DFT results

* h-MgO [P63/mmc]: r2SCAN bulk modulus 138 GPa [measured: MgO (phase not stated): bulk modulus = 160 GPa (single crystal, adiabatic, Birch-Murnaghan fit, shock-wave Hugoniot)]
* TlSn2Br5 [I4/mcm]: r2SCAN bulk modulus 14 GPa
* Fe₂Ca₅N₄ [P4/ncc, #130]: r2SCAN bulk modulus 68 GPa
* LiBaMgInTe3 [R3m]: r²SCAN+rVV10 bulk modulus 25 GPa
* Ca3GaO [Pm-3m]: r2SCAN bulk modulus 56 GPa
* SnCdCuRb₄Sb [Pmma, #51]: r2SCAN bulk modulus 15 GPa
* Bi₂Ac [P1̄, #2]: r²SCAN+rVV10 bulk modulus 48 GPa
* DySb₃Se₆ [P2₁/m, #11]: r²SCAN+rVV10 bulk modulus 34 GPa
* Mn₂HF₃ [P2/m, #10]: r²SCAN+U bulk modulus 77 GPa
* Cr₄C₃N [Fmm2, #42]: r2SCAN bulk modulus 370 GPa
* Mg₂Si₃O₈ [C2/m, #12]: r2SCAN bulk modulus 195 GPa
* ZnCd₂Se₂S [Cmc2₁, #36]: r²SCAN+rVV10 bulk modulus 62 GPa
* BaCaNi2H6 [Fm-3m]: PBEsol bulk modulus 89 GPa
* MnF2 [Fm-3m]: r2SCAN bulk modulus 118 GPa [measured: MnF2 (rutile, P42/mnm): bulk modulus = 88.47 GPa (300 K, isothermal, Hill average of single-crystal constants, pulse ultrasonic)]
* Co₂₀CrTa₂B₆ [Fm3̄m, #225]: r2SCAN bulk modulus 236 GPa
* chalcopyrite FeCuS₂: r2SCAN bulk modulus 83 GPa [measured: bulk modulus = 69.9 GPa (chalcopyrite, tetragonal, powder, high-pressure X-ray diffraction)]
* Zn3MoN4 [Pmn21]: r2SCAN bulk modulus 160 GPa
* TaAg₃Te₄ [P4̄3m, #215]: r²SCAN+rVV10 bulk modulus 22 GPa
* Ir₈NbLi [Cm, #8]: r2SCAN bulk modulus 306 GPa
* W2C [Pbcn]: r2SCAN bulk modulus 353 GPa
* PbAg₄Li₂Br₈ [P3̄m1, #164]: r²SCAN+rVV10 bulk modulus 34 GPa
* AlCuGe₂P₄ [I4̄, #82]: r2SCAN bulk modulus 92 GPa
* Pr2O2Te [I4/mmm]: r²SCAN+rVV10 bulk modulus 79 GPa
* elpasolite CrKCs₂F₆: r2SCAN bulk modulus 41 GPa